DFT results

## tetragonal Cd2OS (I-42d), (110) surface plane, 3.9 Å thick layer
r²SCAN results
IP: 6.0 eV

## monoclinic silver bismuth tungstate (AgBiW2O8) (C2/m)
HSE06 results
average distance from Ag to its 2 nearest neighbors: 2.311 Å

## monoclinic Sr2N2Cl (C2/c), (010) surface plane, 4.1 Å thick layer
r²SCAN results
γ_surf: 0.7 J/m²

## tetragonal RhSbO4 (I4_1md), (110) surface plane, 11.6 Å thick layer
HISS+SOC results
remark: doubtful: it includes the strain energy of another functional's geometry
γ_surf: 1.8 J/m²

## Sn3Cu2, film with its surfaces parallel to the (0001) planes, ≈13 Å thick, Sn → In substitution at the outermost Sn sites
HSE06 results
computed band gap: 0.0 eV

## tetragonal ZnAg2Ca3 (P4/mmm), (110) surface plane, 5.1 Å thick layer
HSE06 results
remark: doubtful: it includes the strain energy of another functional's geometry
γ_surf: 0.6 J/m²

## triclinic Hg6SSe2Te3 (P1), I-on-Te substitution (I_Te) (site 1 of 3), substituted fraction x = 1/9
HSE06 results
computed E_gap (HOMO-LUMO): 0.000 eV

## orthorhombic AgPd5Ca6 (Cmmm), neutral Pd monovacancy (V_Pd) (site 3 of 3), 36-atom supercell
r²SCAN results
average outward breathing displacement of the defect's nearest neighbours: 0.027 Å
maximum atomic displacement in the host lattice: 0.051 Å

## trigonal AlIn5P2As4 (P3m1), Ti-on-In substitution (Ti_In) (site 2 of 5), with 20% titanium
PBEsol+DMFT results
max. long-lived d moment (PM state): 0.561 Bohr magnetons
maximum short-time (τ = 0) d-shell moment: 1.586 Bohr magnetons

## rhombohedral RhFrF6 (R-3)
r²SCAN results
maximum local spin moment: 1.126 Bohr magnetons

## Pt3Cu4 (R3m), (11-20) surface, 6.7 Å film
vdW-DF results
remark: doubtful: it includes the strain energy of another functional's geometry
γ_surf: 1.8 J/m²

## monoclinic gallium(III) sulfide, Ge-on-S substitution (Ge_S) (site 1 of 3), substituted fraction x = 1/24
r²SCAN results
cell length a: 11.14 Å
unit-cell edge length b: 6.529 Å
c lattice constant: 7.135 Å
doped-site bond distance d_avg, averaged over the 3 nearest neighbours: 2.427 Å
lattice volume change on a per-atom basis: 0.783 %

## CaSnO3 (R-3), (11-20) surface, 8.3 Å film
BLYP results
IP: 5.8 eV
observed: CaSnO3 (Pnma): ionisation energy = 8.305 eV (film, 12 nm, in situ UPS)

## cubic In8Ag3Au (Pm-3m), (111) surface plane, 7.6 Å thick layer
r²SCAN+SOC results
computed band gap: 0.0 eV

## Pd2In3, (100) film, about 11 Å thick
PBEsol results
remark: doubtful
electronic DOS in a window of about ±0.2 eV centered on the Fermi energy: 0.436 states/eV per atom

## rhombohedral Zr5S8 (R-3m), neutral S monovacancy (V_S) (3-fold site), in the zirconium-rich limit, using a cell of 26 atoms
PET-OMat-S (machine-learned potential) results
defect formation energy: 0.7 eV

## tetragonal Ga4Zn3PdBa2 (P-4m2), neutral Ga monovacancy (V_Ga) (site 2 of 3), 30-atom simulation cell, with respect to the elemental phases
PBEsol results
defect formation energy: 1.1 eV

## monoclinic MnKF2Cl2 (C2/m)
r²SCAN+rVV10 results
remark: not the ground state
maximum local spin moment: 3.353 Bohr magnetons

## NbRhAl2, (110) film, about 8 Å thick (on the ordered crystal's own axes)
MS-B86bl results
WF: 4.3 eV

## tetragonal VWO4 (P-42_1m)
rMS-RPBEl results
remark: doubtful: it includes the strain energy of another functional's geometry
E_form: -1.9 eV atom⁻¹

## scheelite thulium vanadate, (001) surface plane, 5.5 Å thick layer
PBEsol results
WF: 6.8 eV

## tetragonal Al4AgNi3 (P4/mmm)
LDA results
electronic DOS in a window of about ±0.2 eV centered on the Fermi energy: 0.327 states/eV per atom

## tetragonal Ga2In2Mg (P4/mbm), (100) surface plane, 7.2 Å thick layer
PBEsol results
remark: doubtful
electronic DOS in a window of about ±0.2 eV centered on the Fermi energy: 0.399 states/eV per atom

## Mg3Cd3S5Se (Pm), neutral Cd vacancy (next to 3 S and 1 Se), 24-atom cell
LDA results
net spin magnetic moment per cell: 0.000 Bohr magnetons
maximum local spin moment: 0.000 Bohr magnetons

## monoclinic Sn2In2Mg5 (C2/m)
HSE06 results
electronic DOS in a window of about ±0.2 eV centered on the Fermi energy: 0.342 states/eV per atom

## hexagonal cobalt(II) oxide (CoO) (P6_3mc), (10-10) surface plane, 14.9 Å thick layer
r²SCAN results
remark: not the ground state
total magnetic moment per atom: 1.4 μ_B/atom

## hexagonal Ga5Sr (P6/mmm), (11-20) surface plane, 4.6 Å thick layer
HSEsol results
WF: 3.9 eV

## triclinic AgCr3O8 (P-1), Mn-on-Cr substitution (Mn_Cr) (6-fold site), substituted fraction x = 1/9
r²SCAN+rVV10 results
net spin magnetic moment per cell: 10 Bohr magnetons
maximum local spin moment: 3.318 Bohr magnetons

## cubic AgAuCaSr (F-43m)
WC results
electronic DOS in a window of about ±0.2 eV centered on the Fermi energy: 0.686 states/eV per atom
mean Fermi velocity ⟨v_F⟩: 6.280 10⁵ m/s

## tetragonal InCo2Hf2 (P4/mbm), (100) surface plane, 3.5 Å thick layer
r²SCAN results
mean NN distance: 2.452 Å
film thickness (nucleus to nucleus): 2.362 Å
shortest interatomic distance: 2.424 Å

## cubic NiInGe (F-43m), neutral Ni-on-Ge antisite defect (Ni_Ge), 24-atom simulation cell, with respect to the elemental phases
BEEF-vdW results
remark: doubtful: it includes the strain energy of another functional's geometry
defect formation energy: 0.5 eV

## fergusonite yttrium orthovanadate, W-on-Y substitution (W_Y), substituted fraction x = 1/4
HSE06 results
remark: doubtful
computed max. energy gap near E_F: 0.828 eV
observed: undoped YVO4 (I41/amd): band gap = 3.78 eV (optical absorption)